- CdI2-type GeI2 (P-3m1, trigonal), -0.75% biaxial strain in the (0001) plane: HSE06 calculated electronic band gap 2.61 eV [experiment: unstrained GeI2 (P-3m1): band gap 2.59 eV (optical measurement)]
- ZrO2 (P42/nmc): rMS-RPBEl mean atomic volume 11.6 Å3/atom [experiment: volume 11.13 Å³/atom (diffraction)]
- Cd3BeSeTe3 (Cm, monoclinic): r²SCAN Cd-site bond length averaged over the 4 nearest neighbours 2.778 Å
- Al2Ga2PSbAs2 (Fmm2, orthorhombic): PBEsol incompressibility 69 GPa
- V2Ta2CN (Pm, monoclinic): HSE06 (remark: doubtful: it includes the strain energy of another functional's geometry) formation enthalpy -0.80 eV/atom
- AlInAu2Pd2Ti2 (P-4m2, tetragonal): BEEF-vdW calculated electronic band gap 0.00 eV
- SnInAuPd3 (P3m1, trigonal): r²SCAN mean atomic volume 17.1 Å3/atom
- fcc Pd, -0.8% uniaxial strain along [111]: optB88-vdW ρ_0λ within the basal plane 4.519 10⁻¹⁶ Ω m², ρ × λ parallel to the c axis 4.057 10⁻¹⁶ Ω m², energy difference ΔE with respect to the unstrained lattice 0.478 meV atom⁻¹, uniaxial stress (+ tensile, − compressive) -1.332 GPa
- Ti3NbCN3 (P3m1, trigonal): PBEsol Debye temperature derived from elastic moduli 744.1 K
- Cu2As (Immm, orthorhombic): HSEsol calculated electronic band gap 0.00 eV
- Mg2Cd4SeSTe4 (Cm): LDA mean atomic volume 30.4 Å3/atom
- In2ZnSc (P4/mmm, tetragonal): PET-OMAD-S (machine-learned potential) G_H 37.58 GPa, E_Hill 95.98 GPa, elastic modulus C11 117.0 GPa, elastic modulus C12 49.90 GPa, elastic modulus C13 50.28 GPa, elastic modulus C33 111.1 GPa
- YCa2S3 (P-3m1, trigonal): PET-OMat-S (machine-learned potential) lowest optical-branch frequency at the BZ center (negative for an imaginary mode) 115.3 cm-1
- ZnPtSr2 (R3m, rhombohedral): MS1 calculated electronic band gap 0.00 eV
- rock-salt HfC: PET-OMAD-S (machine-learned potential) isotropic aggregate V_P 5.841 km/s, aggregate shear-wave velocity V_S 3.520 km/s, Debye temperature derived from elastic moduli 502.7 K [experiment: Debye temperature 552 K (NaCl type, from elastic constants)]
- MgMnSi (P4/nmm): rVV10 (remark: not the ground state) calculated electronic band gap 0.00 eV
- TaSi (Pnma, orthorhombic): HSEsol+SOC electronic DOS in a window of about ±0.2 eV centered on the Fermi energy 0.402 states/eV per atom
- ZrRhAs (F-43m): SCAN mean atomic volume 18.4 Å3/atom
- Janus SnSSe (P3m1, trigonal), +2% uniaxial strain along [11-20]: r²SCAN+D3(BJ) mean atomic volume 24.8 Å3/atom
- CuAu-ordered InGaP2 (P-4m2): PET-OMAD-S (machine-learned potential) mean phonon thermal conductivity κ_ph at a temperature of 300 K 49.55 W m-1 K-1, κ_L perpendicular to c at 300 K 52.83 W m-1 K-1, c-axis κ_lat at 300 K 43.00 W m-1 K-1, lattice thermal conductivity (κ_xx + κ_yy + κ_zz)/3 at 300 K with one isotope per element 51.12 W m-1 K-1
- YSH (P63/mmc): HSE06 mean atomic volume 15.0 Å3/atom
- AsCu3 (Pm-3m, cubic), at 3 GPa: rMS-RPBEl electronic DOS in a window of about ±0.2 eV centered on the Fermi energy 0.273 states/eV per atom
- AlCdRhIr (F-43m, cubic): r²SCAN calculated electronic band gap 0.00 eV
- AlPtTa (F-43m, cubic), -2.4% uniaxial strain along [110]: r²SCAN mean atomic volume 18.1 Å3/atom